DFT results

1. AcVF6 (R-3): r2SCAN+rVV10 (remark: the magnetic order is undecided) net spin moment 0.2 μB/atom
2. Na5LiSi2O7 (P-1): r2SCAN meta-GGA mean atomic volume 12 Å³ per atom
3. cubic CsCdCl3: HSE06 hybrid DFT calculated minimum direct band gap 3.72 eV; vs lab value: CsCdCl3 (P63/mmc): optical gap = 4.75 eV (optical absorption)
4. LaAgO2 (Pnma): r2SCANh calculated bandgap 3.2 eV
5. MnO(OH)2 (Cc): r2SCAN+U crystallographic density D_x 4.00 g/cm3, energy relative to competing phases 78 meV atom⁻¹; vs lab value: MnO(OH)2 (amorphous): density = 2.58 g/cm³
6. AgSbTeSe (R3m): HSE06+D3 heat of formation -0.2 eV per atom
7. (C8H12N2)(Br2) (Immm): r2SCAN+D4 net spin moment 0.0 μB/atom
8. LiMgBi (P6_3mc): r2SCAN+rVV10 crystallographic density D_x 5.21 g/cm3, energy relative to competing phases 66 meV atom⁻¹, energy of cohesion 2.45 eV per atom
9. KNa5O3 (P-3m1): r2SCAN meta-GGA crystallographic density D_x 2.44 g/cm3, energy relative to competing phases 18 meV atom⁻¹, energy of cohesion 2.95 eV per atom
10. Rb2InBr5 (I4mm): HSEsol net spin moment 0.0 μB/atom
11. Na2LiBe2F7 (P-421m): r2SCAN meta-GGA net spin moment 0.0 μB/atom
12. Gd3CrS6 (C2/m): DFT (PBE) maximum local moment m_max 6.88 μB, magnetisation μ_0M 0.22 T, energy gain of the FM state over the most stable alternative spin configuration -6 meV per magnetic atom
13. Ca2CrSbO6 (R3): r2SCAN+U mean atomic volume 13 Å³ per atom
14. ZrIrBe (P-62m): r2SCAN meta-GGA heat of formation -0.8 eV per atom
15. LiCr2F6 (Pc): r2SCAN+U calculated bandgap 1.0 eV
16. LaLuN2 (R-3m): HSE06 hybrid DFT calculated bandgap 0.9 eV
17. Gd2MgTe4 (P-3m1): r2SCAN meta-GGA maximum local moment m_max 7.03 μB, magnetisation μ_0M 0.32 T, energy gain of the FM state over the most stable alternative spin configuration -1 meV per magnetic atom
18. Ag2MnPdF6 (P4/mmm): r2SCAN+U net spin moment 0.0 μB/atom
19. Na2HgCl4 (Imma): r2SCAN meta-GGA bulk modulus B_0 20 GPa
20. Ti2TlC (P6_3/mmc): r2SCAN+rVV10 heat of formation -0.7 eV per atom
21. As2O3 (Fd-3m): DFT (PBE) mean atomic volume 21 Å³ per atom; vs lab value: As2O3 (P21/c): volume = 16.25 Å³/atom (100 K, diffraction)
22. Na2PdPtH6 (Fm-3m): HSE06 hybrid DFT crystallographic density D_x 6.17 g/cm3, energy relative to competing phases 28 meV atom⁻¹
23. RbCrH4 (R3m): r2SCAN meta-GGA mean atomic volume 17 Å³ per atom
24. UNBr (P4/nmm): r2SCAN meta-GGA mean atomic volume 22 Å³ per atom; vs lab value: volume = 20.61 Å³/atom (diffraction)